{"formula": "ZrHfB", "sg": "P2/m, no. 10", "case": "-1.6% biaxial strain in the (001) plane", "xc": "MACE-MPA-0 (machine-learned potential)", "cell volume per atom [Å3/atom]": 16.3}
{"formula": "SrCaNi2O4", "sg": "I4/mmm", "xc": "AM05", "net magnetization [μB/atom]": 0.16}
{"formula": "Hf2ZrSe6", "sg": "P-31m, no. 162", "xc": "MS-PBEl", "remark": "doubtful: it includes the strain energy of another functional's geometry", "E_f [eV atom⁻¹]": -1.34}
{"formula": "Cd3Ag2Au4", "sg": "C2/m, no. 12", "xc": "r2SCAN", "cell volume per atom [Å3/atom]": 18.6}
{"formula": "Mg7Se5Te2", "sg": "R3m, no. 160", "xc": "PBEsol", "cell volume per atom [Å3/atom]": 28.1}
{"formula": "In3GaSb4", "sg": "P-4m2", "xc": "PBEsol", "cell volume per atom [Å3/atom]": 33.1}
{"formula": "Bi2AuLiSe4", "sg": "P2/m, no. 10", "xc": "PET-OMat-S (machine-learned potential)", "E_f [eV atom⁻¹]": -0.42}
{"formula": "InRb2AsBr6", "sg": "R-3, no. 148", "xc": "TM", "E_f [eV atom⁻¹]": -1.19}
{"formula": "Ti2ZnTe4", "sg": "C2/m, no. 12", "xc": "PET-OMat-S (machine-learned potential)", "remark": "without LO-TO splitting", "highest Γ-point phonon frequency [cm-1]": 248}
{"formula": "HfO2", "sg": "Pca2_1, no. 29", "case": "+3.38% shear strain between [010] and [001]", "xc": "optB88-vdW", "calculated VBM–CBM gap [eV]": 4.36, "expt.": "unstrained HfO2 (phase not stated): band gap 6.0 eV"}
{"formula": "Zr2Gd2O7", "sg": "C2/m, no. 12", "xc": "PBEsol", "largest atomic spin magnetic moment [Bohr magnetons]": 6.778}
{"formula": "CuZrGe2", "sg": "P4/nmm, no. 129", "xc": "MS-B86bl", "remark": "doubtful: it includes the strain energy of another functional's geometry", "E_f [eV atom⁻¹]": -0.56}
{"formula": "Ti3TaSiC2", "sg": "Cmcm, no. 63", "xc": "PET-MAD-S 1.6 (machine-learned potential)", "isotropic shear modulus μ (Hill approximation) [GPa]": 116.1, "modulus of elasticity (Hill average) [GPa]": 289.1, "VRH Poisson's ratio": 0.245, "polycrystalline longitudinal sound velocity [km/s]": 7.020, "transverse acoustic velocity vT in polycrystalline form [km/s]": 4.079, "elastic Debye temperature θD [K]": 575.9}
{"formula": "Rb2SCl4", "sg": "I4/mmm, no. 139", "xc": "PBEsol", "isotropic shear modulus μ (Hill approximation) [GPa]": 7.13, "modulus of elasticity (Hill average) [GPa]": 17.96, "C11 [GPa]": 20.47, "C12 [GPa]": 6.84, "C13 [GPa]": 8.71}
{"formula": "Fe4ReV", "sg": "F-43m, no. 216", "case": "+2% biaxial strain in the (001) plane", "xc": "LDA", "density of states within about 0.2 eV of the Fermi energy [states/eV per atom]": 1.349, "degree of spin polarisation around EF [%]": 25.82, "largest atomic spin magnetic moment [Bohr magnetons]": 0.872, "magnetocrystalline anisotropy energy (positive for an easy axis) [meV/atom]": 0.001, "Ku [MJ/m³]": 0.018, "orbital magnetic moment μL of the most magnetic species [Bohr magnetons]": 0.024}
{"formula": "BiZrTi", "sg": "P4/nmm, no. 129", "xc": "PBEsol", "remark": "doubtful: the cell is unstable against strain in DFT", "C11 [GPa]": 81.27, "C12 [GPa]": 100.8, "C13 [GPa]": 78.50, "C33 [GPa]": 202.7, "C44 [GPa]": -67.05}
{"formula": "ZrCu2Cs2Te4", "sg": "C222, no. 21", "xc": "WC", "electron effective mass [m₀]": 0.60}
{"formula": "HgKN3O6", "sg": "R3, no. 146", "xc": "r2SCAN", "calculated VBM–CBM gap [eV]": 1.71}
{"formula": "As2S3", "sg": "R-3c, no. 167", "xc": "MACE-MPA-0 (machine-learned potential)", "C11 [GPa]": 16.27, "C12 [GPa]": 22.40, "C13 [GPa]": 2.70, "C33 [GPa]": 29.65, "C44 [GPa]": -4.69}
{"formula": "BaMg2As2O8", "sg": "R-3", "xc": "revM06", "calculated minimum direct energy gap [eV]": 7.845}
{"formula": "MnFe4Pt15", "sg": "P4/mmm", "xc": "PET-OMat-S (machine-learned potential)", "E_f [eV atom⁻¹]": -0.25}
{"formula": "ZnIr3V2", "sg": "P4/mmm, no. 123", "xc": "PET-OMAD-S (machine-learned potential)", "E_f [eV atom⁻¹]": -0.43}
{"formula": "PdCo3", "sg": "P-6m2, no. 187", "case": "spins ferromagnetic", "xc": "PBEsol", "density of states within about 0.2 eV of the Fermi energy [states/eV per atom]": 0.982, "average band velocity magnitude at EF [10⁵ m/s]": 3.042, "degree of spin polarisation around EF [%]": -68.16, "largest atomic spin magnetic moment [Bohr magnetons]": 1.839}
{"formula": "Zn6SSeTe4", "sg": "Cm", "xc": "r2SCAN", "E_f [eV atom⁻¹]": -0.53}
{"formula": "AlZn2CuTe4", "sg": "C2, no. 5", "xc": "PBEsol", "total-energy difference E − E(ordered I-42m) [meV/atom]": 1.200}
{"formula": "AgIn4Ni", "sg": "P4/mmm, no. 123", "case": "+0.5% biaxial strain in the (001) plane", "xc": "PBEsol", "density of states within about 0.2 eV of the Fermi energy [states/eV per atom]": 0.414, "energy difference ΔE with respect to the unstrained lattice [meV/atom]": 0.264, "average in-plane stress (tensile positive) [GPa]": 0.560}
{"formula": "SrMnSn", "sg": "P4/nmm", "xc": "CHGNet 0.3.0 (machine-learned potential)", "cell volume per atom [Å3/atom]": 28.3, "expt.": "volume 27.89 Å³/atom (diffraction)"}
{"formula": "MgBaF2", "sg": "R-3m, no. 166", "xc": "r2SCAN", "mass density [g/cm^3]": 3.542, "average nearest-neighbor distance [Å]": 2.158, "unit-cell parameter a [Å]": 4.306, "lattice parameter c [Å]": 17.49, "mean bond length between the Mg site and its 2 nearest neighbours [Å]": 1.994}
{"formula": "ordered Cd0.2Mg0.8S0.4Se0.6", "sg": "I-4m2, no. 119", "xc": "HSE06", "cell volume per atom [Å3/atom]": 25.3}
{"formula": "triple perovskite Nb2CoBa3O9", "xc": "r2SCAN", "unit-cell parameter a [Å]": 5.765, "lattice parameter c [Å]": 7.081, "mass density [g/cm^3]": 6.523, "average nearest-neighbor distance [Å]": 2.164, "expt.": "a = 5.771, c = 7.081 Å (0.244 K, neutron powder diffraction)"}
{"formula": "Mo3VB4", "sg": "Cmc2_1, no. 36", "case": "Cmc21 order with 40% unlike pairs", "xc": "LDA", "remark": "doubtful: it includes the strain energy of another functional's geometry", "total-energy difference E − E(ordered Pm) [meV/atom]": 3.554}
{"formula": "BiNS2F6", "sg": "Cmmm, no. 65", "xc": "PBEsol+D3", "remark": "doubtful", "directional harmonic mean hole mass ⟨1/mh*⟩⁻¹ [m₀]": 5.087}